Calculated properties

| formula | symmetry | system | method | remark | result | measured |
|---|---|---|---|---|---|---|
| Hg3STe2 | P-3m1 | in the Cd3STe2 lattice | PBEsol | - | mean nearest-neighbor separation 2.869 angstrom; avg. NN distance at the Hg site (6 neighbors) 2.909 angstrom | - |
| PbIrPAs | P3m1 | (0001)-plane biaxial strain: +1% | LDA | - | density of states within about 0.2 eV of the Fermi energy 0.413 states/eV per atom; mean carrier speed at the Fermi energy 6.472 10⁵ m/s | - |
| Pb2AlNbO6 | P4/mmm | - | PBE | doubtful | CBM effective mass 0.43 m_0 | - |
| Ga2NCl | - | nanosheet | PBEsol+D3(BJ) | - | CBM depth below vacuum 3.5 eV | - |
| GaVS4 | Cmcm | - | HSE06 | - | theoretical smallest direct gap 1.421 eV | - |
| NiAg2 | Immm | - | PBEsol | - | average volume per atom 15 A^3/atom | - |
| CaSc2FeO6 | R-3 | - | MACE-MPA-0 (machine-learned potential) | - | compression modulus 76 GPa | - |
| Cs2AgAlF6 | Fm-3m | - | PBEsol | - | VRH Poisson's ratio 0.391; polycrystalline longitudinal elastic wave velocity vl 3.618 km/s; transverse wave speed cT in a polycrystalline solid 1.529 km/s; ΘD (elastic) 203.6 K | - |
| PtCu3 | Pm-3m | - | PBE | - | VRH Poisson's ratio 0.354; polycrystalline longitudinal elastic wave velocity vl 4.396 km/s; transverse wave speed cT in a polycrystalline solid 2.087 km/s; ΘD (elastic) 297.5 K | - |
| PrZnPO | R-3m | - | PBEsol | - | density of states within about 0.2 eV of the Fermi energy 1.639 states/eV per atom; spin polarisation of the electronic states near the Fermi level 100 %; maximum atom-resolved spin moment 1.857 Bohr magnetons | - |
| Pb5STe4 | I4/mmm | - | LDA | - | theoretical smallest direct gap 0.415 eV | - |
| hexagonal Ge2Sb2Te5 | - | +2% strain applied along the [1-100] axis | rev-vdW-DF2 | - | average volume per atom 30 A^3/atom | - |
| InGa2AlO6 | Cm | - | revPBE+D3(BJ) | - | theoretical smallest direct gap 2.199 eV | - |
| BaAl4 | I4/mmm | - | r2SCAN | - | density of states within about 0.2 eV of the Fermi energy 0.257 states/eV per atom | - |
| WMoSe4 | - | nanosheet, in the WMoS4 lattice | optB88-vdW | - | CBM depth below vacuum 3.9 eV | - |
| YLaTa2O8 | C2 | - | PBE | - | theoretical E_gap 4.0 eV | - |
| TaGe2 | I4/mmm | +3% strain applied along the [100] axis | PBEsol | without LO-TO splitting | top zone-centre optical mode 226 cm⁻¹ | - |
| In2BrI | Cm | (001)-plane biaxial strain: -1% | LDA | - | CBM effective mass 0.16 m_0 | - |
| In2GaP3 | Cm | Cm order | PBE | - | theoretical E_gap 0.9 eV | - |
| Sr2BiVO6 | P4/mmm | - | PBE+U | not the ground state | magnetic moment per atom 0.1 μ_B/atom | - |
| diamond cubic Si | Fd-3m | - | HSE06@PBE | - | theoretical E_gap 1.2 eV | band gap 1.17 eV (diamond) |
| HfZr2NbO8 | Pmm2 | -1.6% strain applied along the [001] axis | PBE | - | E(ε) − E(0) 2.484 meV atom⁻¹; σ (uniaxial, tension positive) -4.194 GPa | - |
| Hf2TiS6 | C2/m | +2% biaxial strain in the (001) plane | r2SCAN+D3(BJ) | - | average volume per atom 22 A^3/atom | - |
| SnAl2HfO6 | P4/mmm | - | PBEsol | doubtful | hole eff. mass (directional harmonic avg.) 0.366 m_0 | - |
| CuAuTe2 | R-3m | in the CuSbTe2 lattice | WC | - | theoretical E_gap 0.0 eV | - |
| cubic perovskite BaRuO3 | Pm-3m | at 4 GPa | PBE | doubtful | magnetic moment per atom 0.3 μ_B/atom | BaRuO3 (3C cubic perovskite, Pm-3m) at ambient pressure: saturation moment per atom 0.16 μB |
| Ga3In2N5 | R-3m | - | PBE | - | average volume per atom 11 A^3/atom | - |
| HfSnO4 | P-3m1 | +2% (0001) biaxial strain, out-of-plane dimension fixed | HSE06@PBE | - | theoretical E_gap 3.2 eV | - |
| Ga4TeSe3 | P3m1 | (0001)-plane biaxial strain: -2% | RPBE+D3 | - | average volume per atom 26 A^3/atom | - |
| Cd4SeTe3 | Pmm2 | - | PBEsol | - | isotropic shear modulus μ (Hill approximation) 14.50 GPa; Hill Young's modulus EH 39.20 GPa; VRH Poisson's ratio 0.351; polycrystalline longitudinal elastic wave velocity vl 3.305 km/s; transverse wave speed cT in a polycrystalline solid 1.582 km/s | - |
| HgZn3S4 | Pm | external pressure of 1.5 GPa | PBE0@PBE | - | theoretical smallest direct gap 3.042 eV | - |
| PbSnPAs | R3m | - | revPBE+D3(BJ) | - | average volume per atom 32 A^3/atom | - |